Simulation summary

rMS-RPBEl run on MgCu2-type Ni₂Pu finished: magnetic moment = 1.70 Bohr magnetons per atom
DFT (PBEsol) run on Y₂MgSiO₆ in R3̄, no. 148 finished: electron effective mass = 1.40 m_e
r2SCAN+D3(BJ) run on SbAlI₆ in C2/m, no. 12 finished: electron effective mass = 1.04 m_e
HSE06 hybrid DFT run on InSbTe₂ in Imma, no. 74 finished: calculated E_gap = 0.00 eV
HSE06 hybrid DFT run on SnPb₄Se₂Te₃ in R3̄m, no. 166, +2.25% equibiaxial strain in (0001) finished: calculated lowest direct bandgap = 0.804 eV, strain energy = 6.626 meV/atom, half-trace of the in-plane stress tensor (compression negative) = 1.461 GPa
HSE06+D3 run on C8H8O2Te2 in P-1, +0.5% biaxial strain in the (001) plane finished: calculated E_gap = 1.20 eV
AM05 run on tin titanium oxide (Sn₂TiO₄) in P4₂/mbc, no. 135, [110] axis strained uniaxially by +1.5% finished: calculated E_gap = 1.03 eV [lab value: Sn2TiO4 (P42/mbc): optical gap 1.5 eV (roughly, the onset of the photovoltage, at an unstated temperature, by surface photovoltage spectroscopy, on a powder)]
r2SCAN meta-GGA run on La3Ni4Ga2 in C2/m, -1.6% biaxial strain in the (100) plane finished: longest Ni bond length in the first coordination shell = 3.150 Å, strain perpendicular to the (100) plane = 2.709 %